DFT results

1. ordered W₀.₅Mo₀.₅S₂ (Pm): LDA computed band gap 0.0 eV [lab value: W0.5Mo0.5S2 (alloy, P63/mmc): band gap = 1.4 eV (photoluminescence at ambient conditions)]
2. yttrium niobate (P2₁/c), +1.2% uniaxial strain along [001]: revPBE (remark: doubtful: the differences between the cells may be largely numerical noise or rounding) hole mass (harmonic mean over directions) 5.601 m_e
3. B1 lanthanum nitride: r²SCAN volume 19 Å³ per atom [lab value: volume = 18.50 Å³/atom (diffraction)]
4. SnSi₆C₇ (R3m), +3% uniaxial strain along [1-100]: PBEsol computed band gap 0.6 eV
5. ordered NbS₀.₇₅Se₁.₂₅ (P3m1), +3% biaxial strain in the (0001) plane, other dimensions held: GFN1-xTB (tight binding) energy relative to the unstrained cell 13.34 meV/atom, mean in-plane stress, positive in tension 3.679 GPa
6. SnSe, sheet, +1.2% biaxial strain in its plane: SevenNet-0 (machine-learned potential) lowest optical phonon at the zone centre (negative if imaginary) 40.34 cm⁻¹
7. LiZr₂NiIn (Cmmm), +0.5% biaxial strain in the (001) plane: PBE longest distance from Zr to its first shell of neighbours 3.521 Å, strain normal to the (001) plane -0.523 %
8. Ti₃Ag (Pm-3m): PBEsol density of states at the Fermi level 2.206 states/eV per atom, mean Fermi velocity 1.521 10⁵ m/s
9. aluminum (Fm-3m): PBE volume 16 Å³ per atom [lab value: volume = 16.41 Å³/atom (diffraction)]
10. tungsten trisulphide (P2₁/c): r²SCAN hole mass (harmonic mean over directions) 1.474 m_e
11. L12 AuPd₃: PBEsol volume 15 Å³ per atom
12. ordered GaSe₀.₇₅S₀.₂₅, 2D sheet: HSE06@PBE computed band gap 2.9 eV
13. rocksalt lithium chloride, +0.8% biaxial strain in the (110) plane: PBE volume 17 Å³ per atom [lab value: unstrained LiCl (Fm-3m): volume = 17.00 Å³/atom (diffraction)]
14. BaSrMg4Sb4 (P-3m1): PET-MAD-S 1.6 (machine-learned potential) lowest optical phonon at the zone centre (negative if imaginary) 45.79 cm⁻¹
15. Ga2PCl (R3m): GW (G0W0@PBEsol) computed band gap 2.3 eV
16. MnCo₆ (Cmcm): PBE (remark: doubtful) density of states within about 0.4 eV of the Fermi level 1.339 states/eV per atom, spin polarisation near the Fermi level -27.48 %, largest spin moment on one atom 1.440 μB
17. Ta₂Se₃ (P2₁/m): r²SCAN energy of formation -0.8 eV per atom
18. TaWSe₂Te₂ (P-6m2): SCAN (remark: doubtful: it includes the strain energy of another functional's geometry) energy of formation -0.4 eV per atom
19. YScInN₃ (I4mm): HSE06 computed band gap 1.8 eV
20. L21 MnNi₂Sn: PBE density 8.693 g/cm³, mean distance to the nearest neighbour 2.623 Å, lattice constant a 6.059 Å, mean distance from the Ni site to its 8 nearest neighbours 2.623 Å [lab value: a = 6.052 Å]
21. YScV₂Si₄S₄ (I4mm), +2.4% biaxial strain in the (001) plane, other dimensions held: PET-MAD-S 1.6 (machine-learned potential) energy relative to the unstrained cell 15.95 meV/atom, mean in-plane stress, positive in tension 6.253 GPa
22. ordered GaP₀.₇₅As₀.₂₅ (Amm2), +1.5% uniaxial strain along [100]: PET-MAD-S 1.6 (machine-learned potential) volume 21 Å³ per atom
23. Zn2NCl (P3m1), +2% biaxial strain in the (0001) plane, other dimensions held: LDA computed smallest direct gap 0.219 eV [lab value: unstrained Zn2NCl (Pna21): band gap = 3.21 eV]
24. Al₃NP₂ (P3m1): PET-OMat-S (machine-learned potential) (remark: without LO-TO splitting) top optical phonon 657 cm⁻¹